DFT results

formula  symmetry  system  theory  volume [Å³/atom]  experiment
Zn2BiBr  R-3m  at 2 GPa  r²SCAN  23.7  -
trigonal Ga4TeSe3  P3m1  at 3 GPa  PBE+D3(BJ)  24.0  -
orthorhombic CoCrO4 (cobalt chromate)  Cmcm  +0.8% biaxial strain in the (010) plane  MACE-MPA-0 (machine-learned potential)  12.9  unstrained CoCrO4 (Cmcm): volume 11.92 Å³/atom (diffraction)
NaCsGeBr6  F-43m  -  PBEsol+D3  34.6  -